{"formula": "ZnScAlTe4", "sg": "I-4", "xc": "r2SCAN", "E_f [eV atom⁻¹]": -0.76}
{"formula": "W2NbAl5", "sg": "I4/mmm", "xc": "TM", "average volume per atom [Å3/atom]": 15.4}
{"formula": "Al2Ge2O7", "sg": "C2/c", "xc": "PBEsol", "E_f [eV atom⁻¹]": -2.36}
{"formula": "Sc4RhPd2Ga", "sg": "R-3m", "xc": "MACE-MPA-0 (machine-learned potential)", "remark": "without LO-TO splitting", "ω_max(Γ) [cm-1]": 214}
{"formula": "BaSn", "sg": "P6_3/mmc", "xc": "PBEsol", "average volume per atom [Å3/atom]": 41.6, "expt.": "BaSn (Cmcm): volume = 38.53 Å³/atom (diffraction)"}
{"formula": "ScAuAl", "sg": "P-62c", "case": "+1.6% biaxial strain in the (10-10) plane, other dimensions held", "xc": "PBEsol", "remark": "doubtful: the k-mesh, or the interpolation on it, may be too coarse", "minimum first-shell coordination distance d_min of Sc [Å]": 2.864, "maximum first-shell bond length around scandium [Å]": 3.211}
{"formula": "GaPbIO6", "sg": "P312", "xc": "r2SCAN+rVV10", "calculated lowest direct band-gap energy E_dir [eV]": 2.567}
{"formula": "ordered Sc2S0.5Se2.5", "sg": "C2/m", "xc": "PET-OMAD-S (machine-learned potential)", "E_f [eV atom⁻¹]": -1.70}
{"formula": "Cu4CoSn2S7", "sg": "C2", "xc": "rSCAN", "remark": "not the ground state; doubtful: it includes the strain energy of another functional's geometry", "E_f [eV atom⁻¹]": -0.45}
{"formula": "CaCdCu4O6", "sg": "Pmm2", "xc": "PET-MAD-S 1.6 (machine-learned potential)", "average volume per atom [Å3/atom]": 12.0}
{"formula": "VS2", "sg": "Fd-3m", "xc": "MS-PBEl", "calculated energy gap [eV]": 0.00}
{"formula": "orthorhombic WSnO4", "case": "+3.6% shear strain between [010] and [001]", "xc": "HSE06", "calculated energy gap [eV]": 2.16, "expt.": "unstrained WSnO4 (α, orthorhombic, Pnna): band gap = 1.7 eV"}